First-principles data

DFT-LDA run on hexagonal AlCu [#187], under uniaxial strain of +2% in the [1-100] direction finished: volume = 12.8 Å³/atom; vs measured: unstrained AlCu (C2/m): volume 14.03 Å³/atom (diffraction)
DFT (PBEsol) run on orthorhombic YSc2InN4 [#47], +1% (100) biaxial strain finished: volume = 12.6 Å³/atom
GFN1-xTB (tight binding) run on orthorhombic Zr3SnS8 [#44] (remark: doubtful: it relaxed to a cell whose proportions differ from the given one's by over 8%) finished: volume = 19.6 Å³/atom
SevenNet-0 (machine-learned potential) run on rock-salt HfN [#225], under uniaxial strain of -1% in the [001] direction finished: volume = 11.6 Å³/atom; vs measured: unstrained HfN (Fm-3m): volume 11.53 Å³/atom (diffraction)